PBEsol run on ordered Sn0.25Si0.75 in R3m, (11-20) slab, H-terminated 4.1 Å slab finished: conduction band minimum below the vacuum level = 2.95 eV
PBE run on niobium subcarbide in P-3m1 finished: volume per atom = 14.1 Å³/atom
PW91 run on W2Mo in I4/mmm, (001) surface, 9.5 Å film (remark: doubtful: it includes the strain energy of another functional's geometry) finished: specific surface energy = 3.92 J m-2
SevenNet-l3i5 (machine-learned potential) run on WHf2MoS5Se3 in Pm (remark: doubtful: it includes the strain energy of another functional's geometry) finished: ΔH_mix relative to WMo3S5Se3 (Pm) and WHf3S5Se3 (Pm) = 31.78 meV/atom
PBE run on In3TeSeS, isolated sheet finished: average distance from each atom to its closest neighbor = 2.661 Å, separation of the outermost nuclei along the surface normal = 5.902 Å, a = 4.136 Å, unit cell dimension b = 21.36 Å, mean nearest-neighbour (NN) distance of selenium for a coordination number of 3 = 2.680 Å, mean nearest-neighbour (NN) distance of tellurium for a coordination number of 3 = 2.858 Å
PET-OMat-S (machine-learned potential) run on Ga2AlP3 in Imm2 finished: heat of formation = -0.49 eV/atom
RPBE+D3 run on ordered Sn0.5Si0.25Ge0.25Se2, isolated sheet (remark: doubtful: it includes the strain energy of another functional's geometry) finished: alloy formation energy referenced to the corresponding SnGeSe4 and SnSiSe4 sheets = -0.045 meV/atom
PBE run on SnGe2N4 in P21/m, (010) surface, 4.8 Å film finished: conduction band minimum below the vacuum level = 5.81 eV
PBE run on Re3MoSb2S4 in Pm finished: DOS near E_F (about ±0.4 eV) = 0.434 states/eV per atom, ΔH_mix relative to Mo2SbS2 (P21/m) and Re2SbS2 (P21/m) = -18.43 meV/atom
optB88-vdW run on ordered Hf0.5Zr0.5C in R-3m, neutral Hf vacancy (V_Hf), +1% biaxial strain in the (0001) plane (cubic {111}), 32-atom supercell finished: DOS near E_F (about ±0.4 eV) = 0.293 states/eV per atom
HSE06 run on TiS3 in P21/m, sheet, 2 layers finished: calculated energy gap = 1.12 eV [observed: bulk TiS3 (P21/m): band gap 0.9 eV (77 K, photocurrent spectroscopy)]
LDA run on yttrium scandium aluminum nitride (YSc2AlN4) in R3m, (11-20) slab, thickness t = 4.7 Å finished: specific surface energy = 2.68 J m-2
r2SCAN run on Ti4O5 in I4/m finished: a = 6.596 Å, unit-cell parameter c = 4.143 Å [observed: a = 6.632, c = 4.156 Å (tetragonal, phase stable below 720 C, X-ray diffraction)]
PBEsol run on wurtzite indium(III) phosphide, (10-10) slab, thickness t = 3.6 Å finished: calculated energy gap = 1.75 eV [observed: InP (P63mc): band gap 1.42 eV (nanostructure, 300 K, photoluminescence)]
r2SCAN run on In2GaAs3 in P3m1, (11-20) surface, 10.7 Å film finished: conduction band minimum below the vacuum level = 4.05 eV
PBE run on cobalt in Fm-3m finished: DOS near E_F (about ±0.2 eV) = 1.188 states/eV per atom, avg. Fermi velocity v_F = 3.697 10⁵ m/s, spin polarisation in the vicinity of the Fermi level = -74.44 %, max. atomic spin moment m_s = 1.680 μB [observed: Co (cubic close-packed (fcc), nanocrystalline, Fm-3m): ordered moment 1.8 μB (film, 21.6 nm, for Co, 300 K, SQUID magnetometry)]
r2SCAN run on ordered Hg0.5Zn0.5S0.5Se0.5 in P3m1, Zn-site Bi (Bi_Zn), site fraction 1/9 finished: a = 4.159 Å, unit-cell parameter c = 6.755 Å, mean dopant-site bond length (CN = 4) = 2.795 Å, ΔV/V (per-atom volumes) = 3.779 %
LDA run on Co6NiPtSi8 in R3 (remark: doubtful: it includes the strain energy of another functional's geometry) finished: ΔH_mix relative to Co3PtSi4 (R3) and Co3NiSi4 (R3) = 1.711 meV/atom
PBE run on Pt4Se7Te, sheet (remark: doubtful) finished: ionization potential = 5.04 eV
r2SCAN run on In6PAs3Sb2 in Cm, Sn substituting for In (site 2 of 6), 1 in 12 (remark: doubtful) finished: substitution energy E_sub = 0.26 eV
PBE run on titanium dihydride, film with its surfaces parallel to the (101) planes, ≈8 Å thick, H → F substitution at the outermost H sites finished: DOS near E_F (about ±0.2 eV) = 0.564 states/eV per atom
PBE run on zinc silicon nitride in R-3m, (11-20) slab, thickness t = 4.3 Å finished: specific surface energy = 2.26 J m-2
LDA run on zinc-blende SiGe in F-43m finished: compression modulus = 83 GPa
r2SCAN+rVV10 run on TiZrCN in P4/mmm, (110) slab, thickness t = 11.2 Å finished: DOS near E_F (about ±0.2 eV) = 0.354 states/eV per atom